We ran DFT (PBE) on CuZn2O3 [C2] and found that its density of states within about 0.4 eV of the Fermi level is 0.582 states/eV per atom and its largest spin moment on one atom is 0.000 μB. We ran DFT (PBE) on WNbCN [R3m, no. 160] (fixed TaNbCN cell) and found that its density of states within about 0.2 eV of the Fermi level is 0.357 states/eV per atom and its mean Fermi velocity is 6.033 10⁵ m/s. We ran PET-MAD-S 1.6+D3(BJ) (machine-learned potential) on In$_2$PAs [P-4m2, no. 115] (+1.2% isotropic strain within the (001) plane) and found that its energy relative to the unstrained cell is 1.717 meV/atom and its mean in-plane stress, positive in tension is 0.853 GPa. We ran PBE+D3(BJ) on MgZn3S2Se2 [P3m1] (at 4 GPa) and found that its volume is 20.6 Å³/atom. We ran PBE+D3(BJ) on CaNTe$_3$ [R-3, no. 148] and found that its formation energy is -0.13 eV/atom. When CuInW$_2$O$_8$ [C2/c, no. 15] is calculated with PET-OMAD-S (machine-learned potential), the volume is 11.5 Å³/atom. As measured, CuInW2O8 (C2/c) has a volume of 11.68 Å³/atom (diffraction). When Ti3PtSi4 [Pm] is calculated with DFT (PBEsol), the volume is 14.5 Å³/atom. When KYAl$_2$Sb$_2$ [Pmm2, no. 25] (at 3 GPa) is calculated with DFT-LDA, the volume is 24.6 Å³/atom. We ran DFT (PBEsol) on Os4GeSi3 [R3] and found that its density is 13.96 g/cm³, its mean distance to the nearest neighbour is 2.394 Å, its lattice constant a is 6.728 Å, its lattice constant c is 8.353 Å and its mean distance from the Os site to its 13 nearest neighbours is 2.735 Å. When GaSb is calculated with LAK, the volume is 30.6 Å³/atom. When Mo3 Re1 S8 [Pm] is calculated with PBE+D3(BJ), the density of states within about 0.4 eV of the Fermi level is 0.242 states/eV per atom. We ran DFT (PBE) on Ni$_2$Ge [P6$_3$/mmc, no. 194] (at 10 GPa) and found that its density of states within about 0.2 eV of the Fermi level is 0.591 states/eV per atom.